DFT results

Crystal & Space group & System & Method & Remark & Result & measured \\
\hline
tetragonal Au1 Lu5 Pd2 & No. 130 & - & r2SCAN & - & bulk modulus 79 GPa & - \\
Mg5In4Ga4Se17 & I-4 & (101) surface & r²SCAN+rVV10 & - & γ_surf 0.61 J m⁻² & - \\
rhombohedral B2 Co1 Ir2 & No. 166 & - & r2SCAN & - & maximum local moment m_max 1.19 μ_B; μ_0M_s 0.26 T; absolute DOS spin polarization at EF 37 %; E(lowest non-FM order) − E(FM) 27.6 meV per magnetic atom & - \\
monoclinic Be1 Mg31 S1 Se31 & No. 8 & - & HSEsol & - & E_f -1.39 eV/atom & - \\
(011)-oriented orthorhombic Ni11 O13 Zn2 surface & No. 71 & - & r²SCAN+U & may be polar & γ_surf 1.44 J m⁻² & - \\
(01-12)-oriented rhombohedral N5 Sc2 Ta2 Ti1 surface & No. 166 & - & r2SCAN & - & work function 3.25 eV & - \\
NiPt2SnSb2 & P63/mmc & - & r2SCAN & - & shear modulus of elasticity 43 GPa; Young modulus 116 GPa & - \\
triclinic La6 O13 Zn4 & No. 1 & - & r²SCAN+U & - & net spin moment 0.00 μB per atom & - \\
monoclinic N1 Nb1 O7 Rb4 Sr2 Zr1 & No. 7 & - & an estimate of Ce³⁺'s light (r²SCAN+U ΔSCF and a learned potential's force constants) & - & estimated Stokes shift of the Ce³⁺ emission 0.33 eV; estimated bandwidth of each component of the Ce³⁺ emission doublet at 300 K 242 meV & - \\
triclinic Ag1 Cu1 Mg1 Se1 Si1 Te3 & No. 1 & - & derived from a search for surface states (r²SCAN+rVV10) & may differ on a face or cut of like energy; a learned potential puts a cut that couldn't be used 0.06 J/m² lower & surface-to-bulk band gap ratio (semilocal DFT) 60 % & - \\
Mg2TiO4 & P4122 & - & PBEsol & - & volume per atom 10.7 Å^3/atom & - \\
tetragonal C1 Pa1 Si2 V2 & No. 139 & - & r2SCAN & - & mass density 7.31 g/cm^3; decomposition energy (negative if stable) 336 meV per atom; cohesive energy 5.79 eV/atom; N(EF) 0.51 per eV per atom & - \\
tetragonal N4 Si1 Sn1 Sr2 & No. 82 & - & r2SCAN & - & bulk modulus 113 GPa & - \\
monoclinic As2 Se3 Tb4 & No. 8 & - & r²SCAN+rVV10 & - & mass density 6.93 g/cm^3; decomposition energy (negative if stable) 39 meV per atom & - \\
monoclinic Ba1 Lu2 O7 Pr2 & No. 4 & - & r2SCAN & 4f moments left out & net spin moment 0.00 μB per atom & - \\
monoclinic C2 Gd1 K1 O6 & No. 15 & - & r2SCAN & - & mass density 3.87 g/cm^3; decomposition energy (negative if stable) 73 meV per atom; cohesive energy 5.93 eV/atom & - \\
Ca7La16ZnSn8O48 & P-1 & - & HSE06 & - & E_f -2.87 eV/atom & - \\
monoclinic Ba2 Li1 Mg4 O24 P4 Tl1 W2 & No. 5 & - & r2SCAN & - & net spin moment 0.00 μB per atom & - \\
Sc2Hf3S9 & P-3m1 & - & r²SCAN+rVV10 & - & net spin moment 0.00 μB per atom & - \\
monoclinic Ga1 P2 Te4 Zr4 & No. 10 & - & r2SCAN & - & E_f -1.15 eV/atom & - \\
phenacite-type Zn2GeO4 & - & - & r²SCAN+rVV10 & - & volume per atom 13.2 Å^3/atom & volume = 13.41 Å³/atom (diffraction) \\
CoNi7Si8 & P-1 & - & r2SCAN & - & net spin moment 0.00 μB per atom & - \\
orthorhombic Cs1 Hf1 N1 O1 & No. 24 & - & HSE06 & - & calculated smallest direct gap 3.00 eV & - \\
triclinic Ge8 Hf1 Se24 Si3 & No. 1 & - & r²SCAN+rVV10 & - & E_f -0.41 eV/atom & - \\